Calculated properties

## F8 Sn1 Y2 in C2/m
r2SCAN results
calculated E$_{g}$^dir: 5.25 eV
calculated band gap including spin-orbit coupling: 5.12 eV

## H9 Na1 Rb1 Re1 in Pnma
HSE06 results
calculated E$_{g}$^dir: 6.64 eV
calculated band gap including spin-orbit coupling: 6.40 eV
calculated minimum vertical band gap in the presence of SOC: 6.42 eV

## Cu2 Ni1 O24 P6 Ti3 in P1
r2SCAN+U results
calculated E$_{g}$^dir: 0.70 eV

## C$_{10}$H$_{24}$Br$_{6}$Ga$_{2}$P$_{2}$ in P$\bar{1}$
HSE06 results
calculated E$_{g}$^dir: 5.36 eV
calculated band gap including spin-orbit coupling: 5.30 eV

## TiGeO3 in I4/m
HSE06 results
calculated E$_{g}$^dir: 2.69 eV
calculated band gap including spin-orbit coupling: 2.69 eV

## Ag1 Cl5 Pb2 in C2/c
HSE06 results
calculated E$_{g}$^dir: 3.51 eV
calculated band gap including spin-orbit coupling: 2.89 eV
calculated minimum vertical band gap in the presence of SOC: 2.92 eV

## ZnMoO4 in P2/c
HSE06 results
calculated E$_{g}$^dir: 3.57 eV
calculated band gap including spin-orbit coupling: 3.55 eV
expt.: band gap 3.22 eV (wolframite), optical gap 3.17 eV (at an unstated temperature, by optical absorption, on a powder of microcrystals)

## Au1 Br2 I2 K1 in P2$_{1}$/c
r2SCAN+rVV10 results
calculated E$_{g}$^dir: 1.21 eV
calculated band gap including spin-orbit coupling: 1.02 eV